Simulation summary

At the BLYP level, Cs₂Hg₃S₄ (space group #72) shows a formation energy of -0.50 eV per atom.

At the r2SCAN+rVV10 level, BaFeF₄ (space group #36) shows a volume of 14.8 Å³ per atom. In the lab, it shows a volume of 15.33 Å³/atom (diffraction).

According to revPBE+D3, Zr₂SnC MAX phase (space group #194) has a formation energy of -0.89 eV per atom.

According to B3LYP, LiCaAlF₆ (LiCAF) has a formation energy of -3.92 eV per atom.